{"formula": "MoCoB", "sg": "P-62m", "xc": "DFT (PBE)", "remark": "doubtful: it includes the strain energy of another functional's geometry", "E_form [eV per atom]": -0.4}
{"formula": "SnSiGe2", "sg": "P-4m2", "case": "C substituting for Ge, 1 in 16", "xc": "r²SCAN+SOC", "remark": "doubtful: it includes the strain energy of another functional's geometry", "substitutional energy [eV]": 1.8}
{"formula": "Ge4SSe2Te", "sg": "Pm", "case": "Sb substituting for Se (site 2 of 2), 12.5% Sb", "xc": "rev-vdW-DF2", "average bond length at the dopant site (3 nearest neighbors) [Å]": 2.767, "volumetric strain based on volume per atom [%]": -0.137}
{"formula": "LiOH", "sg": "P4/nmm", "case": "two-dimensional structure, 1 layer thick", "xc": "PBE+D3(BJ)", "ionization energy [eV]": 5.1}
{"formula": "GaAlAsSb", "sg": "P3m1", "case": "(11-20) slab, slab thickness = 8.4 Å", "xc": "DFT (PBE)", "ionization energy [eV]": 5.0}
{"formula": "Ga5Al3Se8", "sg": "P3m1", "case": "neutral Al-site vacancy (V_Al) (site 1 of 3), 48-atom host supercell, chemical potentials taken from the elemental phases", "xc": "MACE-MPA-0 (machine-learned potential)", "remark": "doubtful: it includes the strain energy of another functional's geometry", "E_form [eV]": 1.9}
{"formula": "CoNiGeSi", "sg": "P2_1", "case": "(100) slab, slab thickness = 13.5 Å", "xc": "DFT (PBEsol)", "density of states N(E) averaged over approximately EF ± 0.2 eV [states/eV per atom]": 0.431}
{"formula": "W3MoSe5Te3", "sg": "P3m1", "case": "neutral Te-site vacancy (V_Te) (site 1 of 3), 36-atom supercell", "xc": "rev-vdW-DF2", "average outward movement of the atoms coordinating the defect site [Å]": -0.201, "largest displacement of a host atom [Å]": 0.238}
{"formula": "ramsdellite MnO2", "sg": "Pnma", "case": "(100) slab, slab thickness = 4.5 Å", "xc": "DFT-LDA", "remark": "not the ground state", "maximum local spin moment [μ_B]": 2.283}
{"formula": "LiFeP", "sg": "P4/nmm", "case": "Cu on the Fe site (Cu_Fe), 1-in-8 replacement", "xc": "PET-OMat-S (machine-learned potential)", "substitutional energy [eV]": 0.9}
{"formula": "Si8Ge7S", "sg": "Cm", "case": "two solute atoms near each other", "xc": "DFT (PBEsol)", "remark": "doubtful: the reference from which the result counts may be unsound", "pair binding energy (negative = bound) [eV]": -0.791}
{"formula": "monazite-type SrCrO4", "expt.": "a = 7.065, b = 7.376, c = 6.741 Å (monazite-type, P21/n setting, powder XRD, on the paper's own axes)", "xc": "DFT (PBEsol)", "cell parameter a [Å]": 6.681, "lattice parameter b [Å]": 7.365, "unit-cell edge length c [Å]": 8.538, "conventional unit cell angle β [°]": 126.3}